First-principles data

Q: What does DFT-r2SCAN give for Pb6Se3TeS2 in P2?
A: The avg. NN distance at the Pb site (4 neighbors) is 3.038 Å.

Task: estimate the DFT-PBEsol result for MnAl in P4/mmm.
Answer: V/N 12.8 Å³ per atom

Task: estimate the DFT-PBEsol result for chalcopyrite BeSiN2 in I-42d (-1.6% uniaxial strain along [001]).
Answer: harmonic mean of the directional hole effective masses 0.723 mₑ, strain energy Es 2.021 meV per atom and σ (uniaxial, tension positive) -4.677 GPa

When Se (P3221) is measured, the C44 is 18.3 GPa (at room temperature, on a single crystal).
Q: What does PET-OMat-S+D3(BJ) (machine-learned potential) give for trigonal selenium in P3₂21, No. 154?
A: The elastic constant C44 is 30.15 GPa.

Q: What does DFT-PBE give for CaWO₄ (calcium tungstate) in I4₁/a, No. 88 (biaxial ε∥ = -1%, (001) plane)?
A: The εzz (z normal to the (001) plane) is 0.785 %.

Task: estimate the DFT-PBE result for InGaNAs in P3m1, No. 156.
Answer: electronic DOS in a window of about ±0.2 eV centered on the Fermi energy 0.108 states/eV per atom

Task: estimate the PET-OMAD-S (machine-learned potential) result for GaAl in R-3m, No. 166.
Answer: relative energy E_rel (reference: Cmmm structure) -3.29 meV per atom

Q: What does DFT-HSE06 give for a 2D form of VReS₄ (uniaxially strained by +1.5% along a shortest lattice vector)?
A: The calculated smallest direct gap is 1.793 eV.